orthorhombic RbLuHfO$_{4}$ in Pmc2$_{1}$ / DD-r2SCANH with spin-orbit coupling / calculated band gap: 6.90 eV
rhombohedral LiGdTe$_{2}$ in R-3m / r²SCAN / volume: 29.5 Å³ per atom
HgIn$_{2}$S$_{4}$ thiospinel / a Pourbaix diagram (r2SCAN+rVV10, with tabulated energies of ions and oxides) / largest share of its atoms other than O and H that dissolve or leave as gas at pH 1 from −0.7 to 0.7 V: 100 % / volume of the solids with oxygen that it turns into where it is least stable at pH 1 from −0.7 to 0.7 V, over its own: 0.0 / largest driving force to decompose in water at pH 1 from −0.7 to 0.7 V: 1.83 eV per atom
rhombohedral RbYMg$_{2}$Se$_{4}$ in R-3m / r2SCAN+rVV10 / magnetic moment: 0.00 μB per atom
Ag2PdBr6 in C2/m / HSEsol / formation energy: -0.36 eV per atom
monoclinic CaPt(CN)$_{2}$ in C2/m / r²SCAN / formation energy: -0.45 eV per atom
triclinic Ba$_{4}$(Se$_{2}$)(HF$_{2}$)$_{2}$F$_{4}$ in P-1 / r2SCAN+rVV10 / volume: 19.0 Å³ per atom
Ba2IrH5 in Cc / r²SCAN / electronic permittivity by r2SCAN: 6.72
orthorhombic NaFe$_{2}$PN$_{4}$ in Pmn2$_{1}$ / r²SCAN / largest atomic moment: 3.42 μB / magnetisation: 0.00 T / lead of parallel spins over the best other order: -431 meV per magnetic atom
Fr2CsTe2 in R-3m / the RPA on the volume (on PBEsol's orbitals) / volume by the RPA: 52.38 Å³ per atom
AuBi2I in R-3m, no spin / r²SCAN / volume: 32.7 Å³ per atom
hexagonal ZrI$_{3}$ in P-62m / HSE / volume: 46.3 Å³ per atom; vs lab value: ZrI3 (P63/mcm): volume = 37.78 Å³/atom (diffraction)
monoclinic H$_{2}$TeO$_{4}$ in P2$_{1}$ / r2SCAN+rVV10 / formation energy: -1.05 eV per atom
monoclinic FeAlTa$_{2}$O$_{8}$ in P2/m / r2SCAN+U / volume: 10.7 Å³ per atom
trigonal Ta$_{2}$NCl$_{2}$ in P-3m1 / GGA-PBE / density: 7.71 g/cm³ / cohesive energy: 5.76 eV/atom / states at Fermi level: 0.60 per eV per atom
monoclinic NOCl$_{2}$ in P2$_{1}$ / r2SCAN+D3 / volume: 21.9 Å³ per atom
tetragonal MgP$_{2}$O$_{6}$ in I-42m / GGA-PBE / volume: 20.2 Å³ per atom
tetragonal Tc$_{4}$AlSi$_{3}$ in I4/mmm / r²SCAN / magnetic moment: 0.00 μB per atom
monoclinic RuSiAt in P2$_{1}$/c / r²SCAN / magnetic moment: 0.00 μB per atom
C14 TiZn2 in P63/mmc / r²SCAN / largest atomic moment: 1.09 μB / magnetisation: 0.36 T / size of the spin polarisation at Fermi level: 5 % / lead of parallel spins over the best other order: 51 meV per magnetic atom
tetragonal LaNi$_{2}$Ge$_{2}$ in I4/mmm / r2SCAN+rVV10 (remark: metallic, and in good metals electrons carry most of the heat) / Debye mean of the sound speeds: 2.58 km/s / highest sound speed in any direction: 5.24 km/s / lowest sound speed in any direction: 2.02 km/s / acoustic impedance of a polycrystal: 36.9 MRayl / least lattice thermal conductivity at 300 K by Cahill's model: 0.72 W/(m K)
NaCuTe in C2/m / r2SCAN+rVV10 / magnetic moment: 0.00 μB per atom
cubic Cs$_{3}$PO$_{3}$S in P2$_{1}$3 / r²SCAN / calculated band gap: 4.44 eV
trigonal AlSiCN in P3m1 / HSE / formation energy: -0.86 eV per atom